Computed values

| Compound | Symmetry | System | observed | Functional | Remark | Result |
|---|---|---|---|---|---|---|
| TiTa3 intermetallic | P4/mmm | - | - | DFT-LDA | - | density of electronic states g(E) within roughly 0.2 eV on either side of the Fermi level 1.555 states/eV per atom; mean Fermi velocity ⟨v_F⟩ 4.241 10⁵ m/s |
| La2CN2O2 | P-3m1 | - | - | DFT-LDA | doubtful | effective mass of electrons 1.52 m_0 |
| pyrite-type SiO2 | Pa-3 | - | SiO2 (amorphous): bulk modulus = 36.5 GPa (isothermal) | DFT (PBEsol) | - | bulk modulus B_0 331 GPa |
| BClBrI | P2_1/m | pressure: 2 GPa | - | DFT-LDA | - | lowest optical phonon frequency at Γ (imaginary shown as negative) 38.05 cm-1 |
| Mg3Hf2TiIr3Ga3 | Imm2 | biaxially strained by +1.2% in the (001) plane | - | r2SCAN meta-GGA | - | lattice parameter a 4.518 angstrom; b-axis length 13.54 angstrom; length of lattice vector c 6.223 angstrom; theoretical density 11.02 g/cm3; avg. NN distance r_NN 2.693 angstrom; shortest Mg–X distance (X in the first shell) 2.642 angstrom |
| Na3Ag2AuF6 | C2/m | +1.6% biaxial strain in the (001) plane, other dimensions held | - | r2SCAN meta-GGA | - | lowest optical phonon frequency at Γ (imaginary shown as negative) 34.59 cm-1; ε_∞ (isotropic average) 3.123; long-wavelength refractive index n_∞ averaged over polarisation directions 1.767 |
| Bi4Sb2Se3 | P-3m1 | - | - | rVV10 | - | formation energy per atom -0.16 eV atom⁻¹ |
| Pt2CuAl intermetallic | Pmmm | - | - | TM | - | formation energy per atom -0.67 eV atom⁻¹ |
| Y2IrNi3 | R-3m | - | - | revTPSS | - | density of electronic states g(E) within roughly 0.2 eV on either side of the Fermi level 0.903 states/eV per atom |
| Ga4B2As3Sb3 | P3m1 | - | - | r2SCAN meta-GGA | without LO-TO splitting | top zone-centre optical mode 632 cm-1 |
| ordered W0.25Mo0.75SSe0.5Te0.5 | P3m1 | - | - | rVV10 | - | mean atomic volume 21.0 Å^3/atom |
| Cs2TaOI4Br | I4mm | - | - | DFT (PBEsol) | doubtful | harmonic mean of the directional hole effective masses 0.689 m_0 |
| CoZn3Te4 | P-42m | - | - | r2SCAN meta-GGA | - | transverse sound velocity v_t of the polycrystalline aggregate 2.068 km/s; elastic-constant Debye temperature T_D 226.0 K |
| LaCu2InO4 | P-3m1 | -1.5% biaxial strain in the (0001) plane | - | HSE06 hybrid DFT | - | calculated E_g 1.70 eV |
| tin sulfide SnS | Cmc2_1 | - | SnS (Pnma): volume = 24.19 Å³/atom (diffraction) | vdW-DF | - | mean atomic volume 29.4 Å^3/atom |
| FePt2Ni | P4/mmm | -1.5% uniaxial strain along [001] | - | r2SCAN meta-GGA | - | mean atomic volume 13.5 Å^3/atom |
| Na2SiP2 | Ibam | - | - | r2SCAN0 | - | calculated E_g 2.45 eV |
| ordered Cd0.6Zn0.4Se0.4Te0.6 | Imm2 | biaxially strained by +2% in the (010) plane | - | HSE06 hybrid DFT | - | mean atomic volume 30.8 Å^3/atom |
| Mn2CoAl3 | P4/mmm | - | - | r2SCAN meta-GGA | - | mean atomic volume 12.7 Å^3/atom |
| ordered Al0.5Ga1.5SiO5 | Pnn2 | - | - | r2SCAN meta-GGA | - | harmonic mean of the directional hole effective masses 3.710 m_0; max. Γ phonon freq. (computed cell) 1083 cm-1; E_mix (ref. Al2SiO5 and Ga2SiO5, both Pnnm) 4.354 meV atom⁻¹ |
| HfRuCoGa | F-43m | - | - | OFR2 | - | mean atomic volume 14.0 Å^3/atom |
| AgGaTe2 | I-42d | -2.25% uniaxial strain along [110] | unstrained AgGaTe2 (chalcopyrite, I-42d): band gap = 1.35 eV | GLLB-SC | - | calculated E_g 0.87 eV |
| SrAgIn | Imm2 | -1.5% biaxial strain in the (001) plane | - | DFT (PBEsol) | - | density of electronic states g(E) within roughly 0.2 eV on either side of the Fermi level 0.594 states/eV per atom; elastic strain energy 2.751 meV atom⁻¹; average in-plane stress (tensile positive) -1.039 GPa |
| HfTaNb2C2 | P3m1 | - | - | PET-OMAD-S (machine-learned potential) | - | elastic stiffness constant C44 47.38 GPa; Poisson's ratio ν_H in the Hill approximation 0.325; longitudinal wave velocity of the polycrystalline aggregate 5.011 km/s; transverse sound velocity v_t of the polycrystalline aggregate 2.549 km/s; elastic-constant Debye temperature T_D 350.8 K |